PBEsol+D3(BJ) predicts that rock-salt MgTe ((111) biaxial strain, ε<sub>∥</sub> = +4.5%, ε<sub>⊥</sub> = 0) has a computed E<sub>g</sub> of 0.00 eV. Experiment gives unstrained MgTe (F-43m) a band gap of 3.6 eV.
PET-OMat-S (machine-learned potential) gives CrPdFe<sub>2</sub>Ni<sub>2</sub> [No. 44] (remark: not the ground state) a shear modulus (VRH average) of 81.06 GPa, an E<sub>Hill</sub> of 203.2 GPa, a highest Γ-point phonon frequency of the simulation cell of 396.7 cm⁻¹, an isotropic Poisson ratio (VRH) of 0.254, an isotropic aggregate V<sub>P</sub> of 5.332 km s⁻¹ and an isotropic aggregate V<sub>S</sub> of 3.063 km s⁻¹.
SCAN+rVV10 predicts that MgAgZn [No. 107] has a DOS within ~0.2 eV of E<sub>F</sub> of 0.236 states/eV per atom and an avg. Fermi velocity v<sub>F</sub> of 12.00 10⁵ m/s.
PET-OMat-S (machine-learned potential) gives ordered Hf<sub>0.5</sub>Zr<sub>0.5</sub>Ti<sub>4</sub>Mn [No. 2] a compression modulus of 117 GPa.